Compound; Space group; System; Theory; Remark; Result; measured
K2Ca2BiAs; #99; -; optB88-vdW; doubtful: it includes the strain energy of another functional's geometry; formation energy from the elements -0.86 eV atom⁻¹; -
SiO2; P6322; +1.12% shear strain between [11-20] and [1-100]; r2SCAN+D4; without LO-TO splitting; highest Γ-point phonon frequency 1258 cm-1; unstrained SiO2 (P42/mnm): highest zone-centre phonon = 966.2 cm⁻¹ (Raman)
RbNaTeCl6; P312; -; DFT (LDA); -; calculated smallest direct gap 3.120 eV; -
La2Y2O; P4/mmm; -; DFT (r2SCAN); -; "density 5.803 g cm⁻³; ⟨dNN⟩ 2.714 Å; lattice parameter a 5.416 Å; c-axis length 4.601 Å; average distance from La to its 2 nearest neighbors 2.708 Å; average distance from Y to its 2 nearest neighbors 2.927 Å"; -
HfTaRh6; #123; -; PET-OMat-S (machine-learned potential); -; "G_VRH 133.5 GPa; E_VRH 337.6 GPa; elastic modulus C11 438.2 GPa; elastic modulus C12 98.84 GPa; elastic modulus C13 178.3 GPa; elastic modulus C33 366.8 GPa"; -
KNaBa2Br6; R3; +1.5% biaxial strain in the (0001) plane; DFT (r2SCAN); -; out-of-plane strain normal to (0001) -2.069 %; -
Li3TaSSe3; R3m; -; HSE06+BSE; -; "binding energy of the lowest zero-momentum exciton 1.651 eV; lowest dipole-allowed exciton energy 2.621 eV"; -
Sb4Te4SeS; #10; -; rVV10; -; wavenumber of the lowest-lying optical phonon at the Brillouin zone centre (negative if imaginary) 40.60 cm-1; -
Ga3P2As; P3m1; -1.5% biaxial strain in the (0001) plane; GW (G0W0@PBE); -; calculated smallest direct gap 1.921 eV; -
CsCdBiCl6; #149; at the lattice parameters of TlCdBiCl6; PET-OMAD-S (machine-learned potential); -; wavenumber of the lowest-lying optical phonon at the Brillouin zone centre (negative if imaginary) -27.71 cm-1; -
Sn3Ge5; #115; -0.75% biaxial strain parallel to (110); vdW-DF-C09; -; mean density of states in a window of roughly ±0.2 eV centred on EF 0.052 states/eV per atom; -
In3Al2P3Sb2; #160; strained +2.25% in shear between [11-20] and [0001]; HSE12+SOC; -; "calculated smallest direct gap 0.214 eV; total energy per atom referenced to zero strain 1.290 meV atom⁻¹; shear component of the stress tensor 0.683 GPa"; -